When BaSeBr [#71] is calculated with DFT-HSE06, the energy of formation is -2.0 eV/atom.
We ran DFT-r2SCAN on OsBaO3 [#221] (at 8 GPa) and found that its volume is 12 Å³/atom.
When CoNi3 [R-3m] (+0.8% biaxial strain in the (0001) plane) is calculated with MACE-MPA-0 (machine-learned potential), the energy relative to the unstrained cell is 1.876 meV/atom and the mean in-plane stress, positive in tension is 3.363 GPa.
We ran DFT-HSE06 on ordered SrZr0.5Ti0.5N2 [#99] and found that its theoretical band gap is 2.0 eV.
We ran LAK on ZnLiKTe2 [#8] and found that its theoretical band gap is 1.5 eV.
When TlPbCsCl6 [#149] is calculated with HSE12, the theoretical band gap is 3.4 eV.
We ran DFT-HSE06 on ordered Ge0.5Si0.5TiSb [#115] and found that its volume is 18 Å³/atom.
When Al3As2N [Cmc21] is calculated with DFT-PBEsol, the energy of formation is -0.7 eV/atom.
We ran DFT-PBEsol on ordered Hf0.5Zr0.5O2 [#11] and found that its bulk modulus is 171 GPa.
We ran PET-OMAD-S (machine-learned potential) on rock-salt BaO [Fm-3m] and found that its shear modulus (Hill average) is 38.11 GPa, its Young's modulus (Hill average) is 97.32 GPa, its elastic constant C11 is 132.6 GPa, its elastic constant C12 is 42.68 GPa, its elastic constant C44 is 34.13 GPa and its highest zone-centre vibration of the computed cell is 166.1 cm⁻¹. Measurements on it find a shear modulus of 35.55 GPa (rock salt, single crystal, 298 K, Hill average from single-crystal constants, ultrasonic pulse), a C11 of 126.1 GPa (experimental value quoted from Madelung's handbook), a C12 of 50 GPa (experimental value quoted from Madelung's handbook) and a C44 of 34.4 GPa (rocksalt).
When Rb3TeO3F3 [#146] (on the lattice of Cs3TeO3F3) is calculated with DFT-r2SCAN, the theoretical band gap is 3.2 eV.
When In4TaHf [#123] (+2% biaxial strain in the (001) plane, other dimensions held) is calculated with rev-vdW-DF2, the density of states within about 0.2 eV of the Fermi level is 0.522 states/eV per atom, the energy relative to the unstrained cell is 10.52 meV/atom and the mean in-plane stress, positive in tension is 3.483 GPa.